DFT results

* Mo1 N3 Ta2 (space group P-6m2), neutral molybdenum vacancy (V_Mo), 24 atoms per supercell: r²SCAN average nearest-neighbor outward relaxation at the defect site 0.050 Å, maximum change in position of a host atom 0.101 Å
* sillimanite (Al2SiO5), zinc-on-silicon substitution (Zn_Si), 1 in every 4 substituted: HISS calculated largest energy gap near the Fermi level 4.178 eV, calculated occupied-unoccupied gap 0.537 eV, net spin magnetization integrated over the cell 2 Bohr magnetons, max. atomic spin moment ms 0.818 Bohr magnetons [expt.: undoped Al2SiO5 (Pnma): band gap 9.1 eV (single crystal, XPS valence edge plus core-level electron energy loss onset)]
* Al4 As2 Ga1 P3 (space group Cm): PBEsol formation energy -0.49 eV atom⁻¹
* As5 Ga3 In3 P1 (space group Cm): PET-OMAD-S (machine-learned potential) bulk modulus B 59 GPa
* Ca2MnBr6 (space group C2/m), sheet, 1 layer: SCAN electron effective mass m* 1.49 m0
* Ti2ZrCoRh2 (space group I4mm): r²SCAN (remark: doubtful) max. atomic spin moment ms 1.365 Bohr magnetons
* TaCu2Al (space group P4mm), (110) surface, 9.9 Å film: SevenNet-l3i5 (machine-learned potential) E_surf 1.76 J/m^2
* Sn3S4Se2 (space group R3), sheet, 3 layers: HISS calculated band gap Eg 1.92 eV
* Ba2 F1 O3 Y1 (space group P4/nmm), strontium-on-barium substitution (Sr_Ba) (5-fold site), 1 in every 8 substituted: r²SCAN a-axis length 4.358 Å, c lattice constant 13.57 Å, average distance from the impurity site to the 5 nearest atoms 2.562 Å, lattice volume change on a per-atom basis -1.064 %
* B1 Bi1 S4 Sr1 (space group C2/m): PBEsol formation energy -0.93 eV atom⁻¹
* PtPdTe3S, Au substituting for Pt in a sheet, 1 in 4: r²SCAN+rVV10 a-axis length 3.929 Å, thickness t measured between outermost atomic centres 7.973 Å, average distance from the impurity site to the 6 nearest atoms 2.783 Å, change in the in-plane area per atom 0.496 %
* Ba4BiSe2 (space group I41/amd), neutral Bi interstitial, 28-atom cell, from the pure elements: PET-MAD-S 1.6 (machine-learned potential) E_form -2.22 eV
* Cr2 Ta1 (space group Fd-3m), magnesium-on-tantalum substitution (Mg_Ta), 1 in every 8 substituted: PBEsol energy of substitution 1.36 eV
* In1 Mg3 Pd2 (space group P4/mmm), (1 1 0) surface, 6.6 Å thick film: vdW-DF3-opt1 E_vac − EF 4.13 eV
* Pt9 Sc2 Ti1 (space group P4/mmm), neutral scandium vacancy (V_Sc), 24 atoms per supercell: r²SCAN average nearest-neighbor outward relaxation at the defect site -0.038 Å, maximum change in position of a host atom 0.131 Å
* Ca5Ag (space group P4/mmm), (101) surface, 11.0 Å film: r²SCAN E_surf 0.64 J/m^2